Calculated properties

Task: estimate the PBEsol+U result for Pb₃HfMn₂O₉ (space group P-3m1, No. 164).
Answer: largest spin moment on one atom 2.918 μB

Task: estimate the PBEsol+SOC result for Mn₃CdO₄ (space group R-3m, No. 166).
Answer: largest spin moment on one atom 4.336 μB and largest orbital moment on one atom, in size 0.002 μB

Task: estimate the DFT (r2SCAN) result for VGaF₃ (space group Pm-3m, No. 221) (-2% (001) biaxial strain).
Answer: largest spin moment on one atom 2.336 μB, energy relative to the unstrained cell 7.180 meV/atom and mean in-plane stress, positive in tension -4.318 GPa

Task: estimate the mBEEF result for Li₃NiO₂ (space group P4₂/mnm, No. 136).
Answer: largest spin moment on one atom 0.885 μB

Q: What does hybrid DFT (HSE06) give for Mn2O3 (space group R-3) (-1% biaxial strain in the (0001) plane)?
A: The largest spin moment on one atom is 4.671 μB.
Experiment gives unstrained Mn2O3 (Pbca) an ordered moment of 3.3 μB (for Mn, 2 K, neutron powder diffraction).

Task: estimate the PBEsol+SOC result for La2MnZnAs2S2 (space group P-4m2) (-0.5% biaxial strain in the (100) plane).
Answer: largest spin moment on one atom 3.669 μB and largest orbital moment on one atom, in size 0.029 μB

Q: What does MS0 give for MoCo₂Al (space group Fm-3m, No. 225) (↑↓↑↓ spin order)?
A: The largest spin moment on one atom is 1.404 μB and the energy relative to the parallel start is 96.97 meV per Co atom.

Q: What does DFT (r2SCAN) give for beta-Co₂P₂O₇ (uud state)?
A: The largest spin moment on one atom is 2.709 μB and the energy relative to the parallel start is 330.3 meV per Co atom.

Task: estimate the r²SCAN+rVV10 result for Mg2MnIBr5 (space group Cm) (spins ferromagnetic).
Answer: largest spin moment on one atom 4.594 μB

Task: estimate the DFT (LDA) result for RuNi2Ga (space group P4/mmm) (on the lattice of FeNi2Ga) (remark: doubtful).
Answer: largest spin moment on one atom 0.000 μB

Task: estimate the TPSS result for NiPtF6 (space group P312).
Answer: largest spin moment on one atom 1.671 μB

Task: estimate the DFT-PBEsol result for UAuSb₂ (space group P4/nmm, No. 129) (+2% (001) biaxial strain) (remark: doubtful: the result may have an error that comes from the set-up or the analysis).
Answer: largest spin moment on one atom 2.159 μB

Task: estimate the hybrid DFT (HSE06) result for CsErS₂ (space group R-3m, No. 166).
Answer: largest spin moment on one atom 2.998 μB

Q: What does DFT-PBEsol give for NdGaO₃ (space group Pnma, No. 62)?
A: The largest spin moment on one atom is 2.831 μB.
When it is measured, the ordered moment is 1.1 μB (for Nd, roughly, below about 1 K, by neutron diffraction, on a powder).

Task: estimate the DFT-PBEsol result for tetragonal perovskite KMnF₃ (space group I4/mcm, No. 140) (+3% uniaxial deformation along [001]) (remark: not the ground state).
Answer: largest spin moment on one atom 4.564 μB, magnetocrystalline anisotropy (positive for an easy axis) -0.003 meV/atom, magnetocrystalline anisotropy per volume (positive for an easy axis) -0.036 MJ/m³, orbital moment of the most magnetic element 0.000 μB, energy relative to the unstrained cell 3.089 meV/atom and uniaxial stress, positive in tension 2.393 GPa
When unstrained KMnF3 (Pnma) is measured, the ordered moment is 4.8 μB (for Mn, 10 K, neutron powder diffraction).

Q: What does hybrid DFT (HSE06) give for Mg₂RuFeO₆ (space group R3, No. 146) (ordering with R3 symmetry, 54% of pairs unlike) (remark: doubtful)?
A: The largest spin moment on one atom is 4.178 μB.

Task: estimate the hybrid DFT (HSE06) result for NiGeO₃ (space group R32, No. 155) (ordering with R32 symmetry, 88% of pairs unlike) (remark: not the ground state).
Answer: largest spin moment on one atom 1.728 μB and energy relative to the R-3 order with 25% unlike pairs 72.47 meV/atom

Task: estimate the HISS result for NaCrHfTe₄ (space group Cm, No. 8) (AFM, alternating (110) planes).
Answer: largest spin moment on one atom 3.493 μB

Task: estimate the rSCAN result for BaCo₂F₆ (space group P-31m, No. 162).
Answer: largest spin moment on one atom 2.628 μB

Q: What does hybrid DFT (HSE06) give for Nd₂MnO₄ (space group I4/mmm, No. 139) (constrained to the Nd₂CuO₄ lattice)?
A: The largest spin moment on one atom is 2.885 μB.

Q: What does HSE06+D3 give for C₄H₁₂Br₄FeP (space group F-43m, No. 216) (+2% (001) biaxial strain)?
A: The largest spin moment on one atom is 3.951 μB, the energy relative to the unstrained cell is 0.310 meV/atom and the mean in-plane stress, positive in tension is 0.252 GPa.

Q: What does DFT (LDA) give for W₂Fe₃Si (space group P6₃/mmc, No. 194) (uud state)?
A: The largest spin moment on one atom is 0.684 μB.

Task: estimate the OFR2 result for CsRuO3 (space group P21/c) (remark: not the ground state; doubtful).
Answer: largest spin moment on one atom 0.609 μB

Task: estimate the DFT-PBEsol result for NiCr₂SnO₆ (space group R3, No. 146) (-0.75% (11-20) biaxial strain).
Answer: largest spin moment on one atom 2.788 μB, energy relative to the unstrained cell 1.280 meV/atom and mean in-plane stress, positive in tension -2.394 GPa

Q: What does hybrid DFT (HSE06) give for Ca₂CuAgMnO₂S₂ (space group I-4m2, No. 119)?
A: The largest spin moment on one atom is 4.288 μB.

Task: estimate the DFT (LDA) result for cubic BaVO₃ (-1.5% uniaxial deformation along [111]) (remark: doubtful).
Answer: largest spin moment on one atom 0.000 μB

Q: What does DFT (LDA) give for H₂NiO₂ (space group C2/m, No. 12)?
A: The largest spin moment on one atom is 1.528 μB.
Measurements on H2NiO2 (beta, brucite type, P-3m1) find an ordered moment of 2 μB (powder, for Ni, neutron diffraction).

Q: What does hybrid DFT (HSE06) give for YVOSe₂ (space group C2/m, No. 12) (AFM, alternating (001) planes)?
A: The largest spin moment on one atom is 1.895 μB.

Q: What does M11 give for C₆H₈Cl₆Cu₂N₄ (space group P-1, No. 2) (-0.8% (001) biaxial strain) (remark: not the ground state)?
A: The largest spin moment on one atom is 0.740 μB.

Q: What does HSEsol give for MnHgSSe (space group P3m1, No. 156) (remark: not the ground state)?
A: The largest spin moment on one atom is 4.473 μB.

Task: estimate the DFT (r2SCAN) result for Nb₂CoIrPd₈ (space group P-4m2, No. 115).
Answer: largest spin moment on one atom 2.088 μB

Task: estimate the DFT (r2SCAN) result for FeO₂Cl (space group C2/m, No. 12).
Answer: largest spin moment on one atom 3.991 μB